crystal & symmetry & functional & mean atomic volume [Å³/atom] & experiment \\
\hline
B1 Pt4 & P$\bar{3}$m1 & r²SCAN & 13.8 & - \\
ZnUO4 & P21/c & r²SCAN & 13.1 & - \\
Cu1 Te4 Y4 & P$\bar{4}$3m & r2SCAN+rVV10 & 26.8 & - \\
ordered RbHg$_{0.5}$Cd$_{0.5}$F$_3$ & I4/m & r²SCAN & 17.7 & - \\
Ge4 O17 Rb8 Zn4 & P2$_1$ & r²SCAN & 16.4 & - \\
CoNiSi & Pnma & r²SCAN & 10.5 & - \\
In5 Na1 Se10 Tl4 & R$\bar{3}$m & r2SCAN+rVV10 & 26.1 & - \\
Ga1 Ni1 Sn1 & P4/nmm & r²SCAN & 17.4 & - \\
Zr3Sn7O20 & P2/c & HSE & 12.0 & - \\
Ge6 Mn6 Sc1 & P6/mmm & r²SCAN & 14.2 & volume = 14.33 Å³/atom (diffraction) \\
Al1 Pd1 Ru1 Si1 & P4/mmm & r²SCAN & 15.0 & - \\
Dy5Lu3Ru2Sn2 & F-43m & r²SCAN & 25.4 & - \\
In1 Li1 Mg1 O6 Te1 & R3 & r²SCAN & 10.9 & - \\
Co1 Nb4 S9 & Cm & r2SCAN+rVV10 & 22.4 & - \\
BiNb11Te16 & Pm & r²SCAN & 27.6 & - \\
Ge2 O16 Sr6 V3 & I4/mmm & r²SCAN & 11.7 & - \\
wurtzite GaSb & P63mc & r2SCAN+rVV10 & 28.4 & - \\
N1 Ta1 W1 & P4/nmm & r2SCAN+rVV10 & 12.3 & - \\
Ni2Zn3Ga & P-3m1 & r²SCAN & 12.4 & - \\
Cd3 Pt5 & P4/mmm & r²SCAN & 16.6 & - \\
N6 W2 Zr3 & R$\bar{3}$m & r²SCAN & 11.8 & - \\
Hg1 O6 V2 & Pbca & r2SCAN+rVV10 & 11.5 & volume = 11.69 Å³/atom (293 K, diffraction) \\
Bi2 Sc1 Zr1 & R$\bar{3}$m & r2SCAN+rVV10 & 26.5 & - \\
F1 La1 O12 Rb2 Sb4 & C2/m & r2SCAN+rVV10 & 17.1 & - \\
Bi1 Co2 Fe2 Ga1 & P$\bar{6}$ & r²SCAN & 15.9 & - \\
MoIrPt2 & C2/m & r²SCAN & 15.0 & - \\
K2CuH3 & P21/c & r²SCAN & 18.5 & - \\
RbCaH3 & Pm-3m & r²SCAN & 18.4 & volume = 18.80 Å³/atom (diffraction) \\
orthorhombic SrRuO$_3$ & - & r²SCAN & 12.5 & volume = 12.08 Å³/atom (diffraction) \\
Al2 O13 V4 & C2/m & r²SCAN & 11.0 & - \\
Al1 Li1 Mg2 N4 Sr2 & P1 & r²SCAN & 13.5 & - \\
H3 N1 O3 W1 & Pc & r2SCAN+rVV10 & 9.4 & - \\